Task: estimate the HSE06 result for CuBSi<sub>4</sub>N<sub>4</sub> in P-43m, cubic.
Answer: volume per atom 25 Å³ per atom

Task: estimate the PBEsol result for CsPbH in P21/m.
Answer: volume per atom 34 Å³ per atom

Q: What does rVV10 give for C<sub>8</sub>H<sub>20</sub>Cu<sub>2</sub>I<sub>2</sub>N<sub>4</sub>S<sub>4</sub> in P-1, triclinic (external pressure of 2 GPa)?
A: The volume per atom is 11 Å³ per atom.
Measurements on C8H20Cu2I2N4S4 (P-1) at ambient pressure find a volume of 12.75 Å³/atom (296 K, diffraction).

Task: estimate the LDA result for Cu2InBi in Pmm2.
Answer: volume per atom 19 Å³ per atom

Q: What does r2SCAN give for Al<sub>5</sub>NiAgBa in C2/m, monoclinic?
A: The volume per atom is 19 Å³ per atom.

Task: estimate the SevenNet-l3i5 (machine-learned potential) result for Sr2ScPt4Ga3 in P-4m2.
Answer: volume per atom 21 Å³ per atom

Q: What does MACE-MPA-0 (machine-learned potential) give for Al<sub>2</sub>BiLaO<sub>6</sub> in Imm2, orthorhombic?
A: The volume per atom is 11 Å³ per atom.

Q: What does r2SCAN give for Nb<sub>5</sub>CN<sub>4</sub> in R-3m, rhombohedral?
A: The volume per atom is 11 Å³ per atom.

Task: estimate the rVV10 result for C<sub>52</sub>H<sub>46</sub>O<sub>4</sub> in P-1, triclinic (external pressure of 3 GPa).
Answer: volume per atom 8 Å³ per atom
In experiments on C52H46O4 (P-1) at ambient pressure, the volume is 9.51 Å³/atom (100 K, diffraction).

Q: What does MS-PBEl give for Zr4MoN4 in I4/m (-1.5% biaxial strain in the (001) plane)?
A: The volume per atom is 12 Å³ per atom.

Task: estimate the PBEsol result for Ni<sub>3</sub>Pt<sub>2</sub>Pd<sub>3</sub> in R3m, rhombohedral (external pressure of 12 GPa).
Answer: volume per atom 13 Å³ per atom

Task: estimate the SevenNet-l3i5+D3(BJ) (machine-learned potential) result for SiSe<sub>2</sub> in Ibam, orthorhombic.
Answer: volume per atom 26 Å³ per atom
Experimentally, it has a volume of 28.28 Å³/atom (diffraction).

Q: What does PET-MAD-S 1.6 (machine-learned potential) give for GaInK<sub>2</sub>Te<sub>4</sub> in I-4, tetragonal (I-4 site ordering, fraction of unlike pairs = 33%)?
A: The volume per atom is 39 Å³ per atom.

Task: estimate the PBEsol result for PbLi<sub>2</sub>GeS<sub>3</sub>Se in Cm, monoclinic (Cm site ordering, fraction of unlike pairs = 50%).
Answer: volume per atom 21 Å³ per atom

Task: estimate the PBEsol result for Co<sub>6</sub>Mn<sub>5</sub>Si in Immm, orthorhombic ((001) biaxial strain, ε = +3%).
Answer: volume per atom 11 Å³ per atom

Task: estimate the N12 result for CdSe in R3m.
Answer: volume per atom 28 Å³ per atom
In experiments on CdSe (P63mc), the volume is 28.05 Å³/atom (diffraction).

Task: estimate the SevenNet-l3i5 (machine-learned potential) result for In6AsS4 in Cmcm.
Answer: volume per atom 27 Å³ per atom

Q: What does PBEsol give for PbGe<sub>7</sub>SeTe<sub>7</sub> in Cm, monoclinic?
A: The volume per atom is 27 Å³ per atom.

Task: estimate the PET-OMat-S (machine-learned potential) result for HfSnK<sub>2</sub>Se<sub>4</sub> in P-1, triclinic.
Answer: volume per atom 28 Å³ per atom

Q: What does PBEsol give for CaRuCuSi2 in F222 (I-4m2 order)?
A: The volume per atom is 16 Å³ per atom.

Q: What does PBEsol give for scheelite-type VLuO<sub>4</sub> in I4<sub>1</sub>/a, tetragonal?
A: The volume per atom is 11 Å³ per atom.
When VLuO4 (I41/amd) is measured, the volume is 12.80 Å³/atom (298 K, diffraction).

Task: estimate the HSE06 result for SnCdAg<sub>2</sub>Se<sub>2</sub>Te<sub>2</sub> in C2, monoclinic.
Answer: volume per atom 31 Å³ per atom

Q: What does r2SCAN+D3(BJ) give for C12H16Cl2AuN4O2 in P-1?
A: The volume per atom is 10 Å³ per atom.

Task: estimate the r2SCAN+rVV10 result for H<sub>2</sub>Mn<sub>2</sub>O<sub>3</sub> in P-3m1, trigonal (remark: not the ground state).
Answer: volume per atom 9 Å³ per atom

Task: estimate the r2SCAN result for Cu<sub>6</sub>Ni<sub>5</sub>Mn in Immm, orthorhombic (remark: doubtful).
Answer: volume per atom 11 Å³ per atom

Q: What does LDA give for MnTe<sub>2</sub> in Cmce, orthorhombic?
A: The volume per atom is 23 Å³ per atom.
Experiment gives MnTe2 (Pa-3) a volume of 27.89 Å³/atom (diffraction).

Q: What does r2SCAN give for Zn<sub>5</sub>Zr<sub>4</sub>Hf in P4/mmm, tetragonal (+0.8% strain applied along the [100] axis)?
A: The volume per atom is 18 Å³ per atom.

Task: estimate the MACE-MPA-0 (machine-learned potential) result for Sc<sub>4</sub>SrBaO<sub>8</sub> in P1, triclinic.
Answer: volume per atom 19 Å³ per atom

Task: estimate the r2SCAN result for Fe<sub>9</sub>Co<sub>2</sub>Rh in P4/mmm, tetragonal.
Answer: volume per atom 10 Å³ per atom

Q: What does r2SCAN give for Al<sub>2</sub>ZnO<sub>4</sub> spinel in Fd-3m, cubic ((111) biaxial strain, ε = +3.6%)?
A: The volume per atom is 10 Å³ per atom.
In experiments on unstrained Al2ZnO4 (Fd-3m), the volume is 9.44 Å³/atom (diffraction).

Task: estimate the r2SCAN+rVV10 result for Al<sub>4</sub>NiCo<sub>5</sub>Mo<sub>2</sub> in I4/mmm, tetragonal.
Answer: volume per atom 12 Å³ per atom

Task: estimate the PET-OMAD-S (machine-learned potential) result for AlIn<sub>2</sub>N<sub>2</sub>As in P3m1, trigonal.
Answer: volume per atom 17 Å³ per atom